DFT results

| crystal | space group | system | experimental value | method | theoretical band gap [eV] |
|---|---|---|---|---|---|
| GeSe$_2$Sn | Pmn2$_1$ | (010) biaxial strain, ε = -1.5% | - | GW (G0W0 from PBE) | 0.3 |
| GaAl3S6 | R3 | +1.6% biaxial strain in the (0001) plane, other dimensions held | - | SCAN | 2.2 |
| CHfOSr | R3m | under biaxial strain of -2.4% in the (0001) plane, other dimensions fixed | - | PBEsol | 0.5 |
| CaCdO2 | P4/mmm | +3.6% biaxial strain in the (001) plane | unstrained Cd0.5Ca0.5O (alloy, Fm-3m): optical gap 2.83 eV | HSE06@PBE | 1.4 |